Simulation summary

Formula & Symmetry & System & measured & Theory & Remark & Result \\
\hline
Mg4 S1 Se3 & #160 & neutral vacant Mg site & - & r²SCAN+rVV10 & - & change of the net moment by a vacancy 0.00 μB \\
Mg1 Mn2 O6 Sn1 & #146 & - & - & r²SCAN+U+rVV10 & - & shear modulus 79 GPa; Young's modulus 206 GPa \\
O6 Sc1 Sm3 & #148 & - & - & r²SCAN (on a learned potential's structures, which DFT didn't relax again where its forces were small, with any size correction from that potential's own relaxations) & - & migration barrier for interstitial Cu along the easiest path 1.04 eV \\
SiO$_2$ (silica) & #12 & - & SiO2 (P42/mnm): optical gap 8.75 eV (single crystal, 290 K, optical absorption threshold) & HSE & - & calculated least direct gap 7.73 eV \\
Li5 Mn9 O20 Ti1 & #1 & - & - & r²SCAN+U & - & volume 10.2 Å³/atom \\
SrCa7Zn24O32 & P1 & (001) surface & - & r²SCAN & - & surface energy 0.77 J/m2 \\
half-Heusler MgPdSb & - & (100) surface & - & r²SCAN+rVV10 & - & work function 4.35 eV \\
Gd3WO6(BO3) & P63 & (11-20) surface & - & r²SCAN & - & ionization energy 5.44 eV \\
Pb1 Se48 Si23 & #5 & (10$\bar{1}$) surface & - & r²SCAN+rVV10 & - & surface energy 0.14 J/m2 \\
N8 Y5 Zr3 & #166 & interstitial Si & - & r²SCAN & - & change of the cell's net moment with one Si atom added 0.00 μB \\
Cd1 Pt2 U2 & #127 & - & - & r²SCAN & - & volume 22.6 Å³/atom \\
As2 Ca1 Zn2 & #164 & (10$\bar{1}$1) surface & - & r²SCAN & - & surface energy 0.48 J/m2 \\
Ge1 In8 O28 Si7 & #8 & - & - & r²SCANh & - & energy of formation -2.45 eV/atom \\
Cu1 Ho2 K1 Se4 & #63 & neutral vacant Cu site & - & r²SCAN & 4f moments left out & change of the net moment by a vacancy 0.00 μB \\
Ba4GaTaO8 & Cmmm & - & - & r²SCAN & - & elongation of the equilibrium shape 1.097; flatness of the equilibrium shape 1.48; share of the equilibrium shape on its main form of face 43 %; mean surface energy of the equilibrium shape 0.70 J/m²; formation energy of a 5 nm particle -2.888 eV per atom; sphericity of the equilibrium shape 0.86 \\
Y4HgS2 & Cmcm & - & - & GGA-PBEsol & - & density 6.17 g/cm³; energy above competing phases 0 meV/atom; states at Fermi level 0.72 per eV per atom \\
Ge4 Rh3 & #62 & - & Ge4 Rh3 (tetragonal, I-42d): density 8.5 g/cm³ (pycnometric) & r²SCAN & - & density 9.08 g/cm³; energy above competing phases 25 meV/atom; cohesive energy 5.00 eV/atom; states at Fermi level 0.18 per eV per atom \\
La16 Mg1 Pd15 Sb32 & #121 & (001) surface & - & r²SCAN+rVV10 & - & work function 4.09 eV \\
Y3WO7 & C2221 & - & - & HSE & - & calculated least direct gap 1.38 eV \\
Cu1 Ga3 N20 O56 & #5 & (110) surface & - & r²SCAN+rVV10 & may be polar & surface energy 0.24 J/m2 \\
Cu1 O4 Ru1 & #65 & (100) surface, sites: 1 & - & RPA, on RPBE's structures & - & adsorption energy of H in the RPA -2.01 eV \\
CaCdO2 & R-3m & (10-14) surface & - & r²SCAN+rVV10 & - & surface energy 0.94 J/m2 \\
La1 Pt1 Zr1 & #62 & (010) surface & - & r²SCAN & - & work function 3.12 eV \\
Ag1 Al1 Hg2 S4 & #121 & neutral vacant S site, in the sulfur-rich limit & - & r²SCAN+rVV10 & - & defect formation energy 1.87 eV \\